hafnium titanium tantalum silicide (Hf4TiTa5Si6) (P3); PET-OMAD-S (machine-learned potential); volume 16.5 Å^3/atom
lead cadmium zinc selenide (Pb6CdZnSe8) (P2/m), biaxially strained by +1.5% in the (001) plane; PBE; volume 28.5 Å^3/atom
cobalt hafnium zirconium silicide (Co4HfZrSi4) (C2/m), uniaxial [100] strain of -1%; PBEsol; volume 13.1 Å^3/atom
scandium gallium oxide (ScGa3O6) (Cm); GFN1-xTB (tight binding); volume 10.8 Å^3/atom
rutile GeO2 (P42/mnm), pressurized to 12 GPa; r2SCAN; volume 9.0 Å^3/atom; vs observed: GeO2 (P42/mnm) at ambient pressure: volume = 9.20 Å³/atom (diffraction)
marcasite-type RuP2 (Pnnm); AM05; volume 14.2 Å^3/atom; vs observed: volume = 14.42 Å³/atom (diffraction)
beryllium magnesium oxide (Be3MgO4) (I-42m); PBE; volume 8.1 Å^3/atom
Si2Sb2O (Cmc21); PBEsol; volume 23.3 Å^3/atom
PdNi3Si2 (P-3m1), at 1.5 GPa; PBE; volume 11.8 Å^3/atom
Cr6Co6B (Fd-3m); PBE; volume 10.8 Å^3/atom
ordered Ge0.2Si0.8C (I-4), uniaxial [110] strain of -1%; LDA; volume 10.3 Å^3/atom
scandium aluminum indium nitride (Sc2AlInN4) (Imma), Imma ordering, 62% unlike pairs; PBEsol; volume 10.9 Å^3/atom
hcp Y (P63/mmc), -1.2% biaxial strain in the (0001) plane; PET-OMat-S (machine-learned potential); volume 32.4 Å^3/atom; vs observed: unstrained Y (P63/mmc): volume = 33.01 Å³/atom (diffraction)
Pb2Zn2S3Se (P3m1); AM05+U; volume 26.1 Å^3/atom
wurtzite ZnTe (P63mc); PBE; volume 29.6 Å^3/atom; vs observed: volume = 27.59 Å³/atom (diffraction)
ordered Sn0.5Si0.5O2 (P2), uniaxial [010] strain of +2%; rigid-ion Morse (force field); volume 14.9 Å^3/atom